Simulation summary

Crystal  Symmetry  Case  Method  Average volume per atom [Å^3/atom]  observed
Mg3HgTe4  P-43m  -  WC  33.7  -
Cd2MnI6  P-31m  -  optPBE-vdW  37.1  -
tetragonal Mg₄LaZn  P4/mmm  -  r2SCAN-L  23.0  -
cubic HfNi₄Cu  F4̄3m  -  optB86b-vdW  12.3  -
tetragonal BaRuCoAs₂  I4̄m2  -  DFT (r2SCAN)  20.5  -
tetragonal Nb₂Pt  I4/mcm  at a pressure of 12 GPa  AM05  16.5  -
cubic Sc₄Si₃  I4̄3d  -  SG4  19.0  -
Mg3HgS3Te  Pmm2  -  DFT (r2SCAN)  25.7  -
monoclinic Na₂CdSnSTe₃  Cm  -  DFT-PBEsol  31.9  -
trigonal BaLa  P3̄m1  -  DFT-PBEsol  43.7  -
Hf4Al  I4/m  -  SevenNet-0 (machine-learned potential)  21.0  -
monoclinic Cu₄SnPbTe₆  Cm  -  N12  28.9  -
tetragonal NdInOSe₂  P4/nmm  -  DFT (r2SCAN)  22.1  -
CuO  P3m1  -  PET-OMat-S (machine-learned potential)  11.5  CuO (C2/c): volume 10.13 Å³/atom (diffraction)
trigonal HfNbGaC  P3̄m1  -  hybrid DFT (HSE06)  15.3  -
monoclinic HfZrSe₂Te₂  C2/m  biaxially strained by -0.8% in the (100) plane  HSE06+D3(BJ)  25.9  -
WNbMo4  P-3m1  -  HSEsol  15.6  -
hexagonal chromium disilicide  -  uniaxial strain ε = +1.5% along [112̄0]  DFT-PBEsol  11.7  unstrained CrSi2 (P6422): volume 12.02 Å³/atom (diffraction)
InGa2AlSb4  Cm  -  DFT (LDA)  29.3  -
Cd2GaPN4  Pmn21  -  PET-OMat-S (machine-learned potential)  12.7  -
orthorhombic TaRh₂B₄  Immm  uniaxial strain ε = +1.5% along [001]  DFT (LDA)  9.3  -
2Ha-tantalum diselenide  -  uniaxial strain ε = +0.8% along [11̄00]  rVV10  23.2  unstrained TaSe2 (P63/mmc): volume 21.58 Å³/atom (diffraction)
Mn2N  P63/mmc  +1.2% biaxial strain in the (0001) plane  OFR2  8.7  -
trigonal SrCaNI  P3̄m1  biaxially strained by -0.5% in the (0001) plane  MACE-MPA-0+D3(BJ) (machine-learned potential)  24.0  -
tetragonal TiMo₂CN₂  I4mm  -  DFT (LDA)  9.8  -
B1 barium monoxide  -  biaxially strained by -2.4% in the (001) plane  rigid-ion Morse (force field)  19.9  -
trigonal B₄N₂PAs  P3m1  -  rSCAN  9.2  -
rhombohedral Zr₃CN  R3̄  -  DFT (r2SCAN)  15.0  -
orthorhombic VWCuPt  Pmmm  -  HSE12s  13.8  -
hexagonal Ba₂CaCl₆  P6̄2m  -  DFT-PBEsol  25.6  -
tetragonal Si₂GeSn  P4̄m2  -  r2SCAN+rVV10  24.1  -
orthorhombic HgZnSe₂  Pmc2₁  -  DFT-PBEsol  25.4  -